Computed values

Compound & Space group & Case & Method & Remark & Result & measured \\
\hline
SnTl2MgS4 & I-42m & neutral Sn-site vacancy (V_Sn), 32-atom host supercell & hybrid DFT (HSE06) & doubtful: the cell's symmetry or starting geometry may have kept it from a lower structure & calculated widest band gap in the vicinity of the Fermi level 1.311 eV; calculated HOMO-LUMO gap 0.000 eV & - \\
In4S2Se3Te & Pm & - & HSE06+D3 & - & calculated E_g (direct) 1.101 eV & - \\
Ir3Ca5O12 & P-62m & Er at the Ca position (Er_Ca) (6-fold site), 1 out of 10 & DFT (r2SCAN) & doubtful & substitution energy E_sub -3.3 eV & - \\
NpLi3O4 & Fmmm & - & LDA+U & - & largest atomic spin magnetic moment 1.768 Bohr magnetons & - \\
Ni6CoFe3 (010) & P21/m & slab thickness = 6.0 Å & hybrid DFT (HSE06) & - & calculated band-gap energy 0.0 eV & - \\
Cu3Pt & Pm-3m & Mo at the Cu position (Mo_Cu), 1 out of 24 & r2SCAN+rVV10 & - & DOS within ~0.4 eV of E_F 0.377 states/eV per atom & - \\
RaSr2S3 & P-3m1 & - & DFT (PBEsol) & - & formation energy per atom -2.1 eV atom⁻¹ & - \\
Al6GaAg2 & C2/m & - & DFT (r2SCAN) & - & DOS within ~0.4 eV of E_F 0.386 states/eV per atom & - \\
InAu2Ni (100) & I4/mmm & slab thickness = 4.0 Å & HISS & - & calculated band-gap energy 0.0 eV & - \\
ordered Mg0.5Hg0.5S (010) & Cm & slab thickness = 6.2 Å & sX-LDA & - & calculated E_g (direct) 2.500 eV & - \\
SnCa2Sb2 & C2/m & - & DFT (LDA) & - & DOS within ~0.4 eV of E_F 0.392 states/eV per atom & - \\
ordered AlP0.5Sb0.5 & Pmc21 & - & PET-OMat-S (machine-learned potential) & - & cell volume per atom 25 Å³/atom & - \\
Pd3TeS2 & R32 & - & DFT (PBEsol) & - & cell volume per atom 18 Å³/atom & - \\
Al2GaP2As & Cm & neutral P-site vacancy (V_P) (next to 2 Al and 2 Ga), relative to the pure elements, supercell of 36 atoms & SevenNet-l3i5 (machine-learned potential) & - & formation energy 3.4 eV & - \\
Pb2Cd2P3Sb & C2 & - & PET-MAD-S 1.6 (machine-learned potential) & - & arithmetic mean of the Voigt and Reuss shear moduli 19.06 GPa; E_VRH 50.67 GPa; max. Γ phonon freq. (computed cell) 285.5 cm-1; Poisson's ratio (Hill) 0.330; v_L (polycrystal) 3.507 km/s; transverse sound velocity v_t of the polycrystalline aggregate 1.768 km/s & - \\
LaYGa2Al2 & P-3m1 & (11-20) surface, 6.4 Å film & DFT (PBEsol) & - & DOS within ~0.2 eV of E_F 0.797 states/eV per atom & - \\
RhSrGe3 & I4mm & - & BEEF-vdW & - & DOS within ~0.4 eV of E_F 0.389 states/eV per atom & - \\
Be2Re & - & (10-10) film, about 11 Å thick & hybrid DFT (HSE06) & - & calculated band-gap energy 0.0 eV & - \\
AlV15 & Pm-3m & - & TM & - & DOS within ~0.4 eV of E_F 1.451 states/eV per atom & - \\
Au3Pt5Ti & Imm2 & - & EAM (force field) & - & arithmetic mean of the Voigt and Reuss shear moduli 33.91 GPa; E_VRH 96.47 GPa; max. Γ phonon freq. (computed cell) 224.7 cm-1; excess enthalpy over a mechanical mixture of I4/mmm TiPt8 and I4/mmm TiAu8 162.9 meV atom⁻¹; Poisson's ratio (Hill) 0.422; v_L (polycrystal) 3.669 km/s & - \\
Sn3InAg4Ba2 & C222 & - & HISS & - & DOS within ~0.4 eV of E_F 0.425 states/eV per atom & - \\
copper germanium sulfide (100) & Cmc21 & slab thickness = 11.0 Å & hybrid DFT (HSE06) & - & calculated band-gap energy 2.0 eV & bulk Cu2GeS3 (Cc): band gap 1.59 eV (exciton photoluminescence) \\
Sn2SiS4 & Cm & - & DFT (r2SCAN) & doubtful: the cells may differ in a second way, such as a distortion that only some of them made, so their differences needn't come from the stated change & orientationally averaged effective hole mass (harmonic average) 0.472 m_0 & - \\
Hf3Co4Si4 & Immm & neutral Hf vacancy (6-fold site), 33-atom cell & optPBE-vdW & - & DOS within ~0.4 eV of E_F 0.691 states/eV per atom & - \\